Calculated properties

## InSbS3 in Pnma
HSE06 results
calculated minimum direct band gap: 2.27 eV

## C2N2S2 in P21212
r²SCAN+D4 results
cell volume per atom: 20 Å^3/atom

## Zr2TiRu3Sb3 in I-4m2
r2SCAN results
total magnetic moment per atom: 0.0 Bohr magnetons per atom

## MnAs in P63/mmc
r2SCAN results
cell volume per atom: 18 Å^3/atom
experimental value: MnAs (Pnma): volume 16.73 Å³/atom (diffraction)